Simulation summary

We ran LDA on BaAgPb6 (P4/mmm) and found that its density of states within about 0.2 eV of the Fermi level is 0.375 states/eV per atom.
When Zr2Pt2Se7Te (P3m1) (+1.2% shear strain between [1-100] and [11-20]) is calculated with HSE06+D3(BJ), the density of states within about 0.4 eV of the Fermi level is 0.103 states/eV per atom.
When cubic Zn<sub>3</sub>MgPo<sub>4</sub> (P-43m) is calculated with PBEsol, the volume is 32 Å³ per atom.
When orthorhombic Al<sub>8</sub>Ni<sub>2</sub>Rh<sub>4</sub>PtIr (Imm2) is calculated with SOGGA, the volume is 13 Å³ per atom.
We ran r²SCAN on In4GeBi2Te (I-42m) (on the lattice of In4GeSb2Te) and found that its bulk modulus is 48 GPa.
When monoclinic C<sub>2</sub>F<sub>6</sub>Zn (P2<sub>1</sub>/c) (at 2 GPa) is calculated with DSH, the calculated band gap is 10.6 eV.
We ran PET-OMAD-S (machine-learned potential) on rhombohedral PbMg<sub>5</sub>SSe<sub>5</sub> (R3) and found that its energy of formation is -1.1 eV per atom.
We ran rev-vdW-DF2 on MgSnSeTe (P63mc) (on the lattice of CdSnSeTe) and found that its mean electron mass is 0.36 electron masses.
When rhombohedral Rh<sub>3</sub>CoSb<sub>4</sub>S<sub>4</sub> (R3) is calculated with rSCAN (remark: doubtful: it includes the strain energy of another functional's geometry), the energy of formation is -0.6 eV per atom.
When CdHgZn2Te4 (Pm) is calculated with Stillinger-Weber (force field) (remark: without LO-TO splitting), the top optical phonon is 266 cm⁻¹.
When PuSe (Pm-3m) is calculated with WC, the spin polarisation near the Fermi level is 91.43 % and the largest spin moment on one atom is 5.333 μB.
We ran rVV10 on orthorhombic CTe<sub>2</sub> (Cmce) (at 6 GPa) and found that its density of states within about 0.2 eV of the Fermi level is 0.224 states/eV per atom.
When orthorhombic manganese cobalt silicide (Mn<sub>5</sub>CoSi<sub>6</sub>) (Immm) is calculated with r²SCAN (remark: not the ground state), the net moment is 0.9 μB per atom.
When trigonal Zn<sub>3</sub>Cd<sub>3</sub>Se<sub>5</sub>Te (P3m1) (+1.6% biaxial strain in the (0001) plane) is calculated with PBEsol, the energy relative to the unstrained cell is 3.461 meV/atom and the mean in-plane stress, positive in tension is 1.460 GPa.
When monoclinic Pb₂HgSnTe₄ (P2/m) is calculated with N12, the density of states within about 0.2 eV of the Fermi level is 0.251 states/eV per atom.
We ran rMS-RPBEl on hexagonal manganese cobalt silicide (Mn<sub>2</sub>Co<sub>3</sub>Si) (P6<sub>3</sub>/mmc) and found that its density of states within about 0.4 eV of the Fermi level is 0.855 states/eV per atom, its spin polarisation near the Fermi level is -50.78 % and its largest spin moment on one atom is 3.648 μB.
When Ba2TiGeO6 (P4/mmm) is calculated with rigid-ion Morse (force field), the lowest optical phonon at the zone centre (negative if imaginary) is 110.1 cm⁻¹.
We ran HSE06 on monoclinic scandium chromium nitride (Sc<sub>3</sub>CrN<sub>4</sub>) (P2/c) (on the lattice of Sc3MoN4) and found that its largest spin moment on one atom is 2.860 μB.
We ran HSE06 on W2MoSiC4 (P3m1) (P3m1 order with 10% unlike pairs) (remark: doubtful: it includes the strain energy of another functional's geometry) and found that its energy relative to the P3m1 order with 20% unlike pairs is -39.47 meV/atom.
When orthorhombic C<sub>4</sub>H<sub>6</sub>O<sub>2</sub> (Fdd2) (at 2 GPa) is calculated with HSE06+D3 (remark: doubtful), the hole mass (harmonic mean over directions) is 4.011 m_e.
When Ru2As2TeSe (P-1) (at 6 GPa) is calculated with r2SCAN0, the calculated band gap is 2.5 eV.
We ran r²SCAN on monoclinic InAlGaPdIr<sub>2</sub>Ta<sub>3</sub> (Pm) (-1.5% uniaxial strain along [001]) and found that its density of states within about 0.2 eV of the Fermi level is 0.441 states/eV per atom, its energy relative to the unstrained cell is 2.700 meV/atom and its uniaxial stress, positive in tension is -3.514 GPa.
We ran DD-r2SCANH on triclinic C<sub>14</sub>H<sub>6</sub>Mn<sub>2</sub>O<sub>6</sub> (P-1) (at 1.5 GPa) and found that its calculated smallest direct gap is 5.442 eV.
When trigonal cesium potassium sodium phosphide (CsKNaP) (P-3m1) is calculated with HSE06, the calculated smallest direct gap is 1.110 eV.
Experimentally, unstrained Co2B (I4/mcm) has an ordered moment of 0.81 μB (single crystal, for Co, magnetometry). We ran r2SCAN-L on hexagonal cobalt boride (Co<sub>2</sub>B) (P6<sub>3</sub>/mmc) (on the lattice of Pt2B) and found that its density of states within about 0.2 eV of the Fermi level is 0.890 states/eV per atom, its spin polarisation near the Fermi level is -59.28 % and its largest spin moment on one atom is 1.354 μB.
When Ba2MgS2Br2 (I4/mmm) (+2.4% biaxial strain in the (001) plane) is calculated with MS-PBEl, the volume is 31 Å³ per atom.
We ran SevenNet-0 (machine-learned potential) on hexagonal CdKGeO<sub>3</sub>F (P-6m2) (remark: without LO-TO splitting) and found that its top optical phonon is 798 cm⁻¹.
When GaAlBSb3 (Cm) is calculated with HSE06, the volume is 25 Å³ per atom.
We ran r²SCAN on rhombohedral potassium indium fluoride (KInF<sub>3</sub>) (R3) and found that its calculated band gap is 3.4 eV.
Experimentally, SiO2 (P42/mnm) has an optical gap of 8.75 eV (single crystal, 290 K, optical absorption threshold). We ran DD-RSH-CAM on coesite (SiO<sub>2</sub>) (C2/c) and found that its calculated smallest direct gap is 10.59 eV.
When rhombohedral scandium ruthenium antimonide (Sc<sub>3</sub>Ru<sub>4</sub>Sb) (R-3m) is calculated with SevenNet-0 (machine-learned potential), the shear modulus (Hill average) is 51.39 GPa, the Young's modulus (Hill average) is 139.7 GPa, the elastic constant C11 is 227.7 GPa, the elastic constant C12 is 130.8 GPa, the elastic constant C13 is 130.2 GPa and the elastic constant C33 is 252.1 GPa.
We ran r²SCAN on trigonal Ti-Ta-Sn compound Ti<sub>3</sub>TaSn<sub>2</sub> (P-3m1) and found that its energy of formation is -0.3 eV per atom.